HfTi2V2N5 (R-3m, #166), -0.8% uniaxial strain along [0001] | DFT (PBEsol) | DOS within ~0.2 eV of EF: 0.497 states/eV per atom | E(ε) − E(0): 0.703 meV atom⁻¹ | uniaxial stress σ (positive in tension): -2.855 GPa
ReRu (P3m1, #156) | DFT (PBEsol) | DOS within ~0.2 eV of EF: 0.750 states/eV per atom
hexagonal close-packed nickel | DFT (PBEsol) | DOS within ~0.2 eV of EF: 1.967 states/eV per atom | near-EF spin polarization: -82.60 % | maximum atom-resolved spin moment: 0.665 μB | ΔE vs. FCC: 29.62 meV atom⁻¹ [experimental value: Ni (Fm-3m): ordered moment 0.6 μB (for Ni, reduced to saturation at 0 K)]
Sr2RuNbO6 (I4/m), -4.5% biaxial strain in the (001) plane, other dimensions held | optB88-vdW | DOS within ~0.2 eV of EF: 0.330 states/eV per atom | near-EF spin polarization: -72.00 % | maximum atom-resolved spin moment: 0.668 μB
Nb2TiN3 (I4/mmm, #139) | DFT (PBEsol) | DOS within ~0.2 eV of EF: 0.458 states/eV per atom | Hill shear modulus: 171.4 GPa | Hill-averaged Young's modulus: 437.0 GPa | elastic constant C11: 542.4 GPa | elastic constant C12: 296.8 GPa | elastic constant C13: 127.6 GPa
HfZrW4 (F-43m), +4.5% biaxial strain in the (001) plane | DFT (PBE) | DOS within ~0.2 eV of EF: 0.481 states/eV per atom | E(ε) − E(0): 65.28 meV atom⁻¹ | mean in-plane normal stress in the tension-positive convention: 11.68 GPa
PtCuAl2 (P4mm, #99) | DFT-LDA | DOS within ~0.2 eV of EF: 0.255 states/eV per atom | ⟨vF⟩: 8.467 10⁵ m/s
AlB2-type hafnium diboride | DFT (PBEsol) | DOS within ~0.2 eV of EF: 0.101 states/eV per atom
PtNi3In4 (R3, #146) | PW91 | DOS within ~0.2 eV of EF: 0.440 states/eV per atom
Ir4GeSi3 (Pm, #6) | DFT (PBEsol) | DOS within ~0.2 eV of EF: 0.494 states/eV per atom
CsGaO2 (P4/mmm, #123), on the lattice of TlGaO2 | DFT-LDA | DOS within ~0.2 eV of EF: 0.231 states/eV per atom | ⟨vF⟩: 3.081 10⁵ m/s
layered perovskite Sr2MoO4 (I4/mmm, #139) | DFT (PBEsol) | DOS within ~0.2 eV of EF: 0.354 states/eV per atom
SrNi2As2 (I4/mmm, #139), +1.2% biaxial strain in the (001) plane | DFT (PBE) | DOS within ~0.2 eV of EF: 0.591 states/eV per atom | E(ε) − E(0): 1.096 meV atom⁻¹ | mean in-plane normal stress in the tension-positive convention: 0.990 GPa
rock-salt VC (Fm-3m) | LDA (VWN) | DOS within ~0.2 eV of EF: 0.566 states/eV per atom | ⟨vF⟩: 4.675 10⁵ m/s
AuTe2I (Pmma, #51), +4.5% shear strain between [010] and [100] | DFT (PBEsol) (remark: doubtful) | DOS within ~0.2 eV of EF: 0.119 states/eV per atom
RuOCl2, sheet, +1% biaxial strain in its plane | DFT (PBE) | DOS within ~0.2 eV of EF: 0.271 states/eV per atom | E(ε) − E(0): 2.887 meV atom⁻¹ | average in-plane stress (tensile positive): 1.523 N/m